ZrCuInBi [P4/nmm], (100) surface plane, thickness t = 4.2 Å by PBE => surface energy σ 0.55 J/m²
Ti4N4Cl3Br [Fmm2], sheet, layer number N = 1 by PBE+D3(BJ) => cleavage energy 0.27 J/m²
Y2Sc2InN5 [R3m], substitutional silicon impurity at the nitrogen site (Si(N)) (site 3 of 5), substituted fraction x = 1/15 by r2SCAN => lattice parameter along the a axis 3.386 Å, unit cell dimension c 40.86 Å, mean dopant–neighbour distance over the 6 closest atoms 2.611 Å, ΔV/V (per-atom volumes) 4.620 %
In2GaAs3 [I-4m2] by PBEsol => lattice parameter along the a axis 4.206 Å, unit cell dimension c 17.87 Å, ρ_calc 5.509 g cm⁻³, ⟨d_NN⟩ 2.557 Å, separation of the closest pair of atoms 2.500 Å
Co4IrPtNi2Si8 [Cm] by r2SCAN => average DOS within approximately ±0.4 eV of the Fermi level 0.265 states/eV per atom
Ge4STeSe2, sheet by PBEsol => ⟨d_NN⟩ 2.511 Å, thickness excluding van der Waals radii 2.937 Å, lattice parameter along the a axis 7.912 Å, cell parameter along the b axis 8.229 Å, mean Se–neighbor distance (3 nearest neighbors) 2.602 Å, mean Te–neighbor distance (3 nearest neighbors) 2.787 Å
MnSb4 [C2/m], (110) surface plane, thickness t = 11.8 Å by RPBE (remark: doubtful: it includes the strain energy of another functional's geometry) => surface energy σ 0.53 J/m²
ZnGePAs [R3m] by SevenNet-0 (machine-learned potential) => bulk modulus 58 GPa
hcp cobalt, (0001) surface plane, thickness t = 18.1 Å by PBEsol => total magnetic moment per atom 1.68 μ_B/atom
ThCr2Si2-type BaRh2As2 [I4/mmm], (101) surface, 11.5 Å film by PBEsol => surface energy σ 0.94 J/m²
TiCd [P4/nmm], (100) surface plane, thickness t = 7.2 Å by PBEsol => surface energy σ 1.58 J/m²
ordered Al0.5Ga0.5H3 [Imma] by revPBE+D3(BJ) => VRH shear modulus G 30.82 GPa, Young's modulus (Voigt–Reuss–Hill average) 70.09 GPa, highest Γ-point phonon frequency of the simulation cell 1910 cm⁻¹, AlH3–GaH3 mixing energy (Fd-3m endmembers as reference) 11.89 meV/atom
Pt3Te3SeS2 [R3] by PBEsol => average volume per atom 20.8 Å^3/atom
CdZnGe2O6 [R3], neutral Zn vacancy, 40-atom cell, from the pure elements by PET-OMat-S (machine-learned potential) => formation energy 5.10 eV
Pd5CdAs [P4/mmm], neutral palladium vacancy (V(Pd)) (12-fold site), 28-atom host supercell by r2SCAN => avg. 1NN radial relaxation around the defect (+ outward, − inward) -0.019 Å, maximum atomic displacement in the host lattice 0.059 Å
zinc sulphide [P3m1], substitutional selenium impurity at the sulfur site (Se(S)), substituted fraction x = 1/18 by PBE => substitution energy 0.27 eV
Cd6Te5Se [P31m], (10-10) surface, 6.9 Å film by PBE => ionisation energy 5.53 eV
wurtzite magnesium telluride [P6_3mc], (10-10) surface plane, thickness t = 8.0 Å by PBE => electron affinity 3.35 eV
Al3As2Sb [I-4m2], (100) surface plane, thickness t = 4.2 Å by HSE06 => computed lowest direct bandgap 2.235 eV
ZrMoPt4Si6 [Pm] by LDA => average DOS within approximately ±0.4 eV of the Fermi level 0.288 states/eV per atom
ordered ZnSe0.5Te0.5 [P3m1], (11-20) surface plane, thickness t = 6.1 Å by WC => computed E_gap 2.11 eV [expt.: bulk ZnSe0.5Te0.5 (alloy, F-43m): band gap 2.12 eV]
InGaSSe [R3m], sheet, layer count 3 by PBE (remark: doubtful) => electron affinity 5.38 eV
zinc-blende HgSe [F-43m] by PBEsol => average volume per atom 29.0 Å^3/atom [expt.: volume 27.98 Å³/atom (diffraction)]
GaAlNAs [P3m1], (11-20) surface plane, thickness t = 7.1 Å by PBE => surface energy σ -0.05 J/m²